Mg4IrPtAl2 intermetallic (space group P-6m2), at 2 gigapascals by r2SCAN -> cell volume per atom 17 Å3/atom
Ba2SbTaO6 (space group C2/m) by HSE06 -> average of the 6 shortest interatomic distances from the Sb site 2.280 Å
Ta5Fe intermetallic (space group Cmmm) by PBEsol+DMFT -> computed energy gap 0.0 eV
Ir2CoNiAl4 intermetallic (space group P4mm) by PBEsol -> lowest ω_opt(Γ) (< 0 if imaginary) 89.87 cm⁻¹
tantalum niobium selenide (TaNbSe) (space group P4mm), P4mm atomic arrangement with 54% mixed pairs by rVV10 -> electronic DOS in a window of about ±0.4 eV centered on the Fermi energy 0.626 states/eV per atom
barium aluminum niobate (space group Fm-3m), +1% (111) biaxial strain by r2SCAN -> strain energy per atom 2.838 meV atom⁻¹, mean in-plane stress σ_∥ (positive = tensile) 3.898 GPa
Sr2HfSnS6 (space group P4mm) by LDA -> computed energy gap 0.0 eV
titanium nickel fluoride (Ti2NiF9) (space group P-3m1) by HSE12 -> electronic DOS in a window of about ±0.4 eV centered on the Fermi energy 0.113 states/eV per atom, spin polarization near E_F 100 %, largest local magnetic moment (spin contribution) 1.833 μ_B
titanium dichloride (space group Fmm2) by LDA (remark: doubtful) -> directional harmonic mean hole mass ⟨1/m_h*⟩⁻¹ 0.859 m_0
barium platinum nickel antimonide (Ba2PtNiSb2) (space group P-6m2) by PBEsol -> lowest ω_opt(Γ) (< 0 if imaginary) 37.52 cm⁻¹
BaZnO2 (space group P3121) by PBEsol -> computed energy gap 2.4 eV
iron nickel silicide (Fe3NiSi4) (space group R3), at 7.5 gigapascals by PBEsol -> lattice constant a 6.165 Å, c 7.636 Å, density 6.711 g/cm^3, ⟨d_NN⟩ 2.261 Å, shortest Fe nearest-neighbour distance 2.249 Å, d_max from Fe to its first coordination shell 2.712 Å
PdAgSn (space group P4/nmm), on the lattice of PdNiSn by SOGGA -> electronic DOS in a window of about ±0.2 eV centered on the Fermi energy 0.383 states/eV per atom
C22H8NiO6S12 (space group P2_1/c), at 1.5 gigapascals by MACE-MPA-0+D3(BJ) (machine-learned potential) -> cell volume per atom 14 Å3/atom [observed: C22H8NiO6S12 (P21/c) at ambient pressure: volume = 14.38 Å³/atom (290 K, diffraction)]
MAX-phase Ti2GaC, +1.5% (11-20) biaxial strain by PBEsol -> cell volume per atom 14 Å3/atom
β-Cr2N (space group P-31m) by PBEsol+DMFT -> highest long-lived on-site d-electron moment in the paramagnetic (PM) phase 0.490 μ_B, highest instantaneous on-site magnetic moment of the d electrons 2.076 μ_B, QP mass enhancement 1.566
Ti2CoAl4 (space group Cm) by PBEsol -> electronic DOS in a window of about ±0.2 eV centered on the Fermi energy 0.718 states/eV per atom
half-Heusler TbPtSb by r2SCAN -> largest local magnetic moment (spin contribution) 5.870 μ_B
BeGePSb (space group Cc) by LDA (remark: doubtful: the gap is so narrow that the bands may be inverted) -> directional harmonic mean hole mass ⟨1/m_h*⟩⁻¹ 0.155 m_0
niobium diboride (space group P6_3/mmc), lattice parameters set to WB2 values by PBEsol -> electronic DOS in a window of about ±0.4 eV centered on the Fermi energy 0.124 states/eV per atom, C13 237.3 GPa, C33 790.3 GPa, C44 295.0 GPa
NaNi2In2 intermetallic (space group C2/m), lattice parameters set to SrNi2In2 values by PBEsol -> ⟨d_NN⟩ 2.603 Å, average of the 6 shortest interatomic distances from the Na site 3.109 Å
MoCo2Pt intermetallic (space group I4/mmm), at 7.5 gigapascals by PET-OMat-S (machine-learned potential) -> cell volume per atom 13 Å3/atom
MgAl2GeO6 (space group P-3m1), -0.8% biaxial strain in the (0001) plane by HSE06+D3 -> lattice constant a 2.925 Å, c 14.08 Å, density 3.929 g/cm^3, ⟨d_NN⟩ 1.813 Å, shortest Al nearest-neighbour distance 1.684 Å, d_max from Al to its first coordination shell 1.794 Å
Fe5PtPdNi3 intermetallic (space group Amm2) by HSE06 -> magnetization M 1.8 μ_B/atom
Hf3TiS8 (space group R-3m) by HSE06+D3(BJ) -> computed E_g^dir 1.298 eV
hafnium nickel bismuth antimonide (Hf4Ni4BiSb3) (space group P2_1/m) by SCAN+rVV10 (remark: doubtful: it includes the strain energy of another functional's geometry) -> relative energy E_rel (reference: Fmm2 ordering) -0.108 meV atom⁻¹
zirconium molybdenum carbide (ZrMo2C2) (space group Immm) by HSE06 -> computed energy gap 0.0 eV
CH7F5N6O2S (space group P-1) by r2SCAN+D3(BJ) -> lowest ω_opt(Γ) (< 0 if imaginary) 39.59 cm⁻¹
PtPd3Ni2Si3 (space group Amm2) by PET-OMat-S (machine-learned potential) -> bulk modulus B 180 GPa
fluorite-type PtSn2 (space group Fm-3m), +0.75% biaxial strain in the (111) plane by PBEsol -> electronic DOS in a window of about ±0.2 eV centered on the Fermi energy 0.352 states/eV per atom, mean Fermi velocity ⟨v_F⟩ 8.721 10⁵ m/s, strain energy per atom 1.059 meV atom⁻¹, mean in-plane stress σ_∥ (positive = tensile) 1.046 GPa
Ag2CuAl2 intermetallic (space group I4/mmm) by HSE06 -> lowest ω_opt(Γ) (< 0 if imaginary) 86.08 cm⁻¹
C17H22B10 (space group P-1), at 0.5 gigapascals by HSE06+D3 (remark: doubtful) -> directional harmonic mean hole mass ⟨1/m_h*⟩⁻¹ 4.289 m_0